{"compound": "SbAsS2F2", "space_group": "Pmn21", "method": "SCAN+rVV10", "formation energy [eV per atom]": -1.12}
{"compound": "monoclinic Cd3Te2Se", "space_group": "Cm, no. 8", "method": "PET-OMat-S (machine-learned potential)", "formation energy [eV per atom]": -0.51}
{"compound": "gamma′-trinickel aluminide", "system": "biaxial ε∥ = +3.6%, (110) plane", "method": "DFT (PBEsol)", "calculated band gap [eV]": 0.00, "experiment": "unstrained Ni3Al (Cu3Au type, Pm-3m): band gap 0 eV (a metal, no gap)"}
{"compound": "orthorhombic Zr2Co2Ag", "space_group": "Immm, no. 71", "method": "DFT (PBEsol)", "volume [Å³ per atom]": 16.0}
{"compound": "hexagonal SrCuBi", "space_group": "P63/mmc, no. 194", "method": "DFT (PBEsol)", "lowest optical phonon at the zone centre (negative if imaginary) [cm⁻¹]": 45.08}
{"compound": "β-cristobalite silica", "space_group": "I-42d, no. 122", "system": "under +1.2% shear between [110] and [001]", "method": "r2SCAN meta-GGA", "calculated band gap [eV]": 6.52, "experiment": "unstrained SiO2 (amorphous): band gap 8.9 eV (approximate)"}
{"compound": "silver (Ag)", "method": "HSEsol", "calculated band gap [eV]": 0.00, "experiment": "band gap 0 eV (a metal, no gap)"}
{"compound": "tetragonal HfTi3Cu2", "space_group": "P4mm, no. 99", "method": "vdW-DF-cx", "calculated band gap [eV]": 0.00}